Computed values

With PBE+D3(BJ), we obtain for mitrofanovite Pt₃Te₄ (R-3m) (+3% biaxial strain parallel to (0001)) an a-axis length of 4.122 Å, a lattice parameter c of 33.66 Å, a density ρ of 11.02 g/cc, a mean distance to the closest neighbouring atom of 2.679 Å, a minimum first-shell distance around Pt of 2.648 Å and a maximum first-shell bond length around platinum of 2.753 Å. In the lab, unstrained Pt3Te4 (R-3m) shows a = 3.988, c = 35.39 Å (diffraction).

With DFT-LDA, we obtain for Ca1 Cd1 Sn2 (P4/mmm) (+1.2% biaxial strain parallel to (001)) a density of states within about 0.2 eV of the Fermi energy of 0.415 states/eV per atom.

With SevenNet-0+D3(BJ) (machine-learned potential), we obtain for LiNbS3 (R3c) (remark: without LO-TO splitting) a highest Γ-point phonon frequency of 451 cm^-1.

Calculations on aluminum orthotantalate (Cmmm) with r²SCAN yield a calculated smallest valence-to-conduction band gap at the same k-point of 2.330 eV.